Crystal, Symmetry, System, Theory, Remark, Volume [Å³/atom], observed
C8H7BrO2, No. 2, -, MACE-MPA-0+D3(BJ) (machine-learned potential), doubtful: it relaxed to a cell whose proportions differ from the given one's by over 8%, 11.2, "volume = 10.70 Å³/atom (173 K, diffraction)"
scheelite-type KO4Tc, No. 88, +0.8% biaxial strain in the (001) plane, PET-OMat-S (machine-learned potential), -, 18.2, unstrained KO4Tc (I41/a): volume = 16.99 Å³/atom (diffraction)
Mn2NiPd3, No. 12, -, MACE-MPA-0 (machine-learned potential), -, 14.6, -
ordered Hf0.2Ti0.8S2, No. 164, -, r2SCAN+D3(BJ), -, 19.7, -
WSSe, P-6m2, P-6m2 order with 0% unlike pairs, rev-vdW-DF2, -, 19.2, -
Mg3LaHf2, P4/mmm, -, PBEsol, -, 23.2, -
SnTe2, No. 186, -, SCAN+rVV10, doubtful: it relaxed to a cell whose proportions differ from the given one's by over 8%, 30.7, -
AlGaIn5N7, No. 160, -1.5% uniaxial strain along [0001], PET-MAD-S 1.6 (machine-learned potential), -, 11.4, -
NaO5PZr, No. 15, +3.6% biaxial strain in the (001) plane, PBEsol, -, 13.4, -
Ga4P3N, Pm-3m, -, LAK, -, 15.5, -
BFe3, No. 121, -3.6% biaxial strain in the (100) plane, PBEsol, -, 8.9, -
rhombohedral S, No. 148, -, LDA, -, 20.3, "volume = 23.56 Å³/atom (183 K, diffraction)"
C10H8N2S2, No. 14, at 0.5 GPa, r2SCAN+D4, -, 10.2, "C10H8N2S2 (P21/c) at ambient pressure: volume = 10.94 Å³/atom (153 K, diffraction)"
Sb2Sr, No. 11, -, PBEsol, -, 30.4, -
Pb2Mg2SSe3, P4mm, -, SevenNet-l3i5 (machine-learned potential), -, 25.2, -
AsW, No. 109, -, PET-OMat-S (machine-learned potential), -, 16.5, -